Simulation summary

cubic Al2BiLaO6 [Fm-3m] (constrained to the LaLuAl2O6 lattice) was studied in PBEsol (remark: doubtful), where its hole mass (harmonic mean over directions) equals 1.207 m_e.
orthorhombic In2LaNi [Cmmm] (strained +1.5% in shear between [001] and [100]) was studied in PBEsol, where its mean distance to the nearest neighbour equals 2.737 Å, its shortest distance from In to its first shell of neighbours equals 2.502 Å and its longest distance from In to its first shell of neighbours equals 2.796 Å.
4H-germanium [P63/mmc] ((0001) biaxial strain, ε = +1%) was studied in LDA, where its theoretical band gap equals 0.00 eV.
A sheet of ZrPtS2Se2 was studied in PBEsol, where its ionization energy equals 5.41 eV.
Within PBEsol, AgY2Ge2 [P4/mbm] is found to have a formation energy of -0.79 eV per atom.
monoclinic ReS8TaTi2 [P2/m] was studied in PET-OMat-S (machine-learned potential) (remark: doubtful: it includes the strain energy of another functional's geometry), where its formation energy equals -0.96 eV per atom.
Within MACE-MPA-0+D3(BJ) (machine-learned potential), monoclinic BiSbSeTe2 [Cm] is found to have an energy relative to the P21/m order of -1.255 meV/atom.
Within PBEsol, rhombohedral AgIn [R-3m] ((0001) biaxial strain, ε = +2%) is found to have a volume of 20.5 Å³ per atom.
monoclinic Ni3PtSi4 [P21] (uniaxial strain ∥ [001]: +1.5%) was studied in MACE-MPA-0 (machine-learned potential), where its energy relative to the unstrained cell equals 0.620 meV/atom and its uniaxial stress, positive in tension equals 1.039 GPa.
hexagonal titanium [P6/mmm] (at 3 GPa) was studied in CHGNet 0.3.0 (machine-learned potential), where its volume equals 16.7 Å³ per atom. As measured, Ti (P63/mmc) at ambient pressure has a volume of 17.66 Å³/atom (diffraction).
rhombohedral AlGaO3 [R32] (R32 ordering, 29% unlike pairs) was studied in PBEsol, where its energy relative to the R32 order with 71% unlike pairs equals -2.784 meV/atom.
rhombohedral N8Si3Zr3 [R3] ((0001) biaxial strain, ε = +2.4%) was studied in PET-OMAD-S (machine-learned potential), where its energy relative to the unstrained cell equals 9.941 meV/atom and its mean in-plane stress, positive in tension equals 5.576 GPa.
Within PET-MAD-S 1.6+D3(BJ) (machine-learned potential), orthorhombic dicalcium germanide [Pnma] ((001) biaxial strain, ε = -1%) is found to have an energy relative to the unstrained cell of 1.191 meV/atom and a mean in-plane stress, positive in tension of -0.715 GPa.
monoclinic Ge3Ni4Pt4V5 [Pm] was studied in PBEsol, where its mean distance from the V site to its first shell of neighbours equals 2.608 Å.
rhombohedral GeSb2Se4 [R3m] was studied in rev-vdW-DF2, where its energy relative to the I-4m2 structure equals -79.25 meV/atom.
MgGeNP [P3m1] (+2% uniaxial strain along [11-20]) was studied in PBEsol, where its mean transverse strain equals -0.441 %.
Within PBE, tetragonal ordered PbS0.2Te0.8 [I4/mmm] is found to have a formation energy of -0.41 eV per atom.
tetragonal AlBi2O6Ti [P4/mmm] was studied in PBE, where its volume equals 11.8 Å³ per atom.
Within PBEsol, monoclinic CrMn2O4 [C2/c] is found to have a volume of 10.5 Å³ per atom.
Within PBEsol, trigonal AsBrHg2 [P3m1] (remark: without LO-TO splitting) is found to have a highest zone-center phonon of 190 cm⁻¹.
Within revPBE, orthorhombic AuCuSn8 [C222] (uniaxial strain ∥ [010]: +1%) is found to have a density of states within about 0.2 eV of the Fermi level of 0.455 states/eV per atom.
hexagonal cesium selenide [P63/mmc] was studied in PET-OMAD-S (machine-learned potential), where its formation energy equals -1.06 eV per atom.
An atomically thin sheet of nickel dioxide (in-plane ε_xx = ε_yy = +3%) was studied in WC, where its ionization energy equals 7.98 eV.
A sheet of BiCl3 (+1.2% biaxial strain in its plane) was studied in PBEsol+D3, where its energy relative to the unstrained cell equals -0.300 meV/atom and its mean in-plane stress, positive in tension equals 0.184 N/m.
monoclinic ordered Mg0.5Zn0.5O [Cm] ((001) biaxial strain, ε = +0.75%) was studied in PBEsol, where its static dielectric constant equals 7.6.
rhombohedral Al2GaO6Sc [R3] was studied in PBE (remark: doubtful: it includes the strain energy of another functional's geometry), where its formation energy equals -2.77 eV per atom.
monoclinic Al3Ir [C2/m] was studied in CHGNet 0.3.0 (machine-learned potential), where its volume equals 14.9 Å³ per atom.
CdHgZnTe3 [Imm2] (+1.5% biaxial strain in the (001) plane) was studied in GLLB-SC, where its electron effective mass equals 0.04 electron masses.
orthorhombic CrMnO4 [Cmmm] (at 5 GPa) was studied in PET-OMat-S (machine-learned potential), where its volume equals 9.6 Å³ per atom. When CrMnO4 (Cmcm) at ambient pressure is measured, the volume is 12.84 Å³/atom (298 K, diffraction).
Within PBEsol, tetragonal CoMn2Ni [P4/mmm] (remark: doubtful) is found to have a mean Fermi velocity of 2.557 10⁵ m/s.
GeSb2S4 [R3m] (at 3 GPa) was studied in r²SCAN+rVV10, where its lowest optical phonon at the zone centre (negative if imaginary) equals 52.81 cm⁻¹.
Within SevenNet-0 (machine-learned potential), monoclinic AuCuO2Rb2 [C2/m] (remark: without LO-TO splitting) is found to have a highest zone-center phonon of 589 cm⁻¹.